crystal & space group & system & functional & remark & result & lab value \\
\hline
Pb$_2$Ge$_5$Si$_5$ & P3m1, #156 & neutral V$_\text{Si}$ defect (site 3 of 5), vs. pure elements, 36 atoms/cell & TPSS & doubtful: it includes the strain energy of another functional's geometry & ΔE$_f$ 2.5 eV & - \\
rock-salt PbSe & Fm-3m & - & PET-OMat-S (machine-learned potential) & - & bulk modulus B$_0$ 42 GPa & bulk modulus 47.9 GPa (rock salt, 298 K, high-pressure neutron powder diffraction) \\
ZrSiN$_2$F$_2$ & Fdd2, #43 & - & HSE06@PBE & - & computed lowest direct bandgap 4.563 eV & - \\
SiGe$_2$N$_4$ & P2$_1$/m, #11 & (0 1 0) surface, thickness t = 6.0 Å & DFT (PBEsol) & - & computed lowest direct bandgap 1.452 eV & - \\
InAlN$_2$ & I-42d, #122 & (1 1 0) surface, thickness t = 5.0 Å & DFT (PBEsol) & - & nearest-neighbor distance averaged over all atoms 1.889 Å; slab thickness between the outermost nuclei 3.688 Å; shortest nearest-neighbor distance 1.803 Å & - \\
beta-cristobalite SiO2 & I-42d & (110) surface, 5.3 Å film & non-SCC DFTB (tight binding) & - & surface energy 1.3 J/m² & SiO2 (phase not stated): mean surface energy 0.287 J/m² \\
InGa$_4$Sb$_5$ & Cm, #8 & Zn$_\text{Ga}$ defect (site 3 of 4), site fraction 1/12 & PET-MAD-S 1.6 (machine-learned potential) & - & ΔE$_{sub}$ 0.2 eV & - \\
SiC & P-6m2 & sheet, 2 layers & LAK & doubtful & electron affinity (EA) 2.9 eV & SiC (4H, P63mc): electron affinity 3.8 eV (approximate value) \\
tetragonal WSi$_2$ & I4/mmm, #139 & (0 0 1) surface, thickness t = 7.8 Å & DFT (PBEsol) & - & work function φ 4.6 eV & WSi2 (I4/mmm): work function 4.62 eV \\
cuprite Cu$_2$O & - & (1 1 1) surface, thickness t = 4.9 Å & DFT-LDA & - & electron affinity (EA) 4.9 eV & Cu2O (cuprite, Pn-3m): electron affinity 3.2 eV \\
Be$_2$YNbSi$_2$ & P-3m1, #164 & - & DFT (PBE) & - & computed E$_{gap}$ 0.0 eV & - \\
Nb$_2$MoSi$_6$ & C222, #21 & neutral V$_\text{Si}$ defect (next to 3 Mo, 2 Nb and 9 Si), vs. pure elements, 36 atoms/cell & DFT (r2SCAN) & - & ΔE$_f$ 2.0 eV & - \\
Sc$_2$SnO$_5$ & - & slab model of the (001) surface, thickness t ≈ 10 Å (ordered-cell indices), S substitution at the outermost O sites & DFT (PBEsol) & - & nearest-neighbor distance averaged over all atoms 2.146 Å; out-of-plane distance between the outermost atoms 11.95 Å; shortest interatomic distance between a substituted site and the remainder of the film 2.330 Å & - \\
ZrGeO4 & I41/a & (001) surface, 5.3 Å film & PBE0@PBE & - & electron affinity (EA) 2.7 eV & - \\
In$_2$AlPAs$_2$ & Imm2, #44 & (0 1 0) surface, thickness t = 18.7 Å & BLYP & - & electron affinity (EA) 3.9 eV & - \\
Nb$_4$CN$_2$ & I-4m2, #119 & neutral N$_\text{i}$ defect, 35-atom supercell & DFT (PBEsol) & - & DOS near E$_F$ (about ±0.4 eV) 0.415 states/eV per atom & - \\
Sn$_4$P$_3$ & R-3m, #166 & - & DFT (PBE) & doubtful & DOS near E$_F$ (about ±0.2 eV) 0.316 states/eV per atom & - \\
TiPtSi$_2$ & Pmc2$_1$, #26 & (0 1 0) surface, thickness t = 4.7 Å & DFT (PBE) & - & DOS near E$_F$ (about ±0.2 eV) 0.770 states/eV per atom & - \\
PdFe & R-3m & - & SCAN & - & DOS near E$_F$ (about ±0.4 eV) 0.823 states/eV per atom; spin polarisation of the electronic states near the Fermi level -67.65 %; largest local spin magnetic moment μ$_{spin}$ 3.131 μ_B & PdFe (P4/mmm): ordered moment 2.9 μB (for Fe, neutron diffraction) \\
Sn2SSe & Amm2 & sheet, 3 layers & rev-vdW-DF2 & - & cleaving energy 0.5 J/m² & - \\
GeSb$_2$Se$_4$ & R-3m, #166 & neutral Se$_\text{i}$ defect, 28-atom supercell & SCAN & - & DOS near E$_F$ (about ±0.4 eV) 0.406 states/eV per atom & - \\
TaWS3Te & P3m1 & N substituting for S (site 3 of 3), 3.7% N & optB88-vdW & - & DOS near E$_F$ (about ±0.4 eV) 0.386 states/eV per atom & - \\
InYSc$_2$N$_4$ & Pmm2, #25 & neutral V$_\text{Y}$ defect, vs. pure elements, 32 atoms/cell & DFT-LDA & doubtful: it includes the strain energy of another functional's geometry & ΔE$_f$ 9.9 eV & - \\
Si$_3$CGe$_2$ & P3m1, #156 & Sb$_\text{Si}$ defect (next to 1 C), site fraction 1/12 & DFT (PBE) & doubtful: it includes the strain energy of another functional's geometry & ΔE$_{sub}$ 1.6 eV & - \\